Computed values

* LiBO2 [I-42d], (110) surface, 6.0 Å film: rSCAN calculated VBM–CBM gap 6.10 eV [lab value: bulk LiBO2 (P21/c): optical gap = 7.56 eV (vacuum-UV transmission cutoff)]
* triclinic NaLi7HfO6 [P1, No. 1]: WC calculated VBM–CBM gap 4.75 eV
* trigonal zinc germanium dinitride (11-20) [P3m1, No. 156], 8.0 Å thick film: DFT (PBEsol) (remark: doubtful: the gap is so narrow that the bands may be crossed or inverted) calculated VBM–CBM gap 0.05 eV [lab value: bulk ZnGeN2 (Pna21): band gap = 3.2 eV (powder, diffuse reflectance at room temperature)]
* molybdenum(IV) selenide, ultrathin sheet: WC calculated VBM–CBM gap 1.57 eV
* trigonal ordered Mg0.5Zn0.5Te [P3m1, No. 156]: hybrid DFT (HSE06) calculated VBM–CBM gap 2.19 eV
* NbN, (10-10) film, about 10 Å thick, with Mo for the outermost Nb: hybrid DFT (HSE06) calculated VBM–CBM gap 0.00 eV
* orthorhombic Mg5ZnO6 (010) [Cmmm, No. 65], 12.7 Å thick film: hybrid DFT (HSE06) calculated VBM–CBM gap 3.95 eV
* rutile-type silicon dioxide: HSE06@PBE calculated VBM–CBM gap 7.31 eV [lab value: optical gap = 8.75 eV (single crystal, 290 K, optical absorption threshold)]
* Sr2HfZrS5O [Cm]: BLYP calculated VBM–CBM gap 0.64 eV
* Na2CrO4 [Cmcm]: PBE0 calculated VBM–CBM gap 4.96 eV
* monoclinic ordered Hf0.5Ti0.5Se2 [P21/m, No. 11]: hybrid DFT (HSE06) calculated VBM–CBM gap 1.11 eV
* Zr8S12TeSe3, ultrathin sheet: DFT (r2SCAN) calculated VBM–CBM gap 0.77 eV
* CdSnI3Br [Cm]: PBE0@PBE calculated VBM–CBM gap 3.05 eV
* B3 aluminium arsenide (110), 10.0 Å thick film: DFT (r2SCAN) calculated VBM–CBM gap 1.18 eV [lab value: bulk AlAs (F-43m): band gap = 2.2 eV (0 K)]
* orthorhombic TiRuSi (001) [Pnma, No. 62], 10.9 Å thick film: DFT (r2SCAN) calculated VBM–CBM gap 0.00 eV
* baddeleyite-type NbNO (010), 5.0 Å thick film: HSE06@PBE calculated VBM–CBM gap 2.04 eV [lab value: NbNO (P21/c): optical gap = 2.1 eV (at an unstated temperature, on a film)]